DFT results

orthorhombic YSeI (Pmmn) (under biaxial strain of -1% in the (001) plane) was studied in optB88-vdW (remark: without LO-TO splitting), where its highest Γ-point phonon frequency equals 208 cm⁻¹.
Within r2SCAN, rhombohedral CaMgTe2 (R-3m) (remark: without LO-TO splitting) is found to have a highest Γ-point phonon frequency of 247 cm⁻¹.
MgCd2Hg2Te5 (R3m) (+2% biaxial strain in the (0001) plane) was studied in r2SCAN (remark: without LO-TO splitting), where its highest Γ-point phonon frequency equals 252 cm⁻¹.
Within HSE06, hexagonal HfNiAs (P63/mmc) (remark: without LO-TO splitting) is found to have a highest Γ-point phonon frequency of 340 cm⁻¹.
rhombohedral Ag3WO3F3 (R3) was studied in r2SCAN (remark: without LO-TO splitting), where its highest Γ-point phonon frequency equals 885 cm⁻¹.
In experiments on unstrained Se (P3221), the highest zone-centre phonon is 237 cm⁻¹ (Raman-active A1 mode). Within vdW-DF2, trigonal Se (P3121) (under biaxial strain of -0.75% in the (10-10) plane) (remark: without LO-TO splitting) is found to have a highest Γ-point phonon frequency of 199 cm⁻¹.
Measurements on unstrained ZnO (P63mc) find a highest zone-centre phonon of 551.7 cm⁻¹ (single crystal, 10 K, inelastic neutron scattering). rock-salt ZnO (Fm-3m) (-1.5% uniaxial strain along [111], other dimensions held) was studied in r²SCAN+D4 (remark: without LO-TO splitting), where its highest Γ-point phonon frequency equals 263 cm⁻¹.
Within HISS, cubic SbRh3 (Pm-3m) (under biaxial strain of -2.4% in the (001) plane) (remark: without LO-TO splitting) is found to have a highest Γ-point phonon frequency of 279 cm⁻¹.
Within SevenNet-l3i5 (machine-learned potential), Ta2CuPdAl2 (C2/m) (remark: without LO-TO splitting) is found to have a highest Γ-point phonon frequency of 493 cm⁻¹.
Co3PdC (Pm-3m) was studied in N12 (remark: without LO-TO splitting), where its highest Γ-point phonon frequency equals 597 cm⁻¹.
Within r2SCAN, monoclinic SrAu2GeS2Se2 (C2) (lattice parameters set to SrAg2GeS2Se2 values) (remark: without LO-TO splitting) is found to have a highest Γ-point phonon frequency of 371 cm⁻¹.
hexagonal NbTe (P63/mmc) was studied in HSE06 (remark: without LO-TO splitting), where its highest Γ-point phonon frequency equals 206 cm⁻¹.
Within HSE06+D3, Mo2SSe2Te (Pm) (-2% biaxial strain in the (001) plane) (remark: without LO-TO splitting) is found to have a highest Γ-point phonon frequency of 430 cm⁻¹.
hexagonal Sr2AgCuAs2 (P-6m2) was studied in SevenNet-0 (machine-learned potential) (remark: without LO-TO splitting), where its highest Γ-point phonon frequency equals 178 cm⁻¹.
Within r2SCAN, orthorhombic ordered Al0.75In0.25P0.75As0.25 (Pmm2) (remark: without LO-TO splitting) is found to have a highest Γ-point phonon frequency of 438 cm⁻¹.
tetragonal Ti3Mo2Pt (P4/mmm) was studied in r2SCAN (remark: without LO-TO splitting), where its highest Γ-point phonon frequency equals 300 cm⁻¹.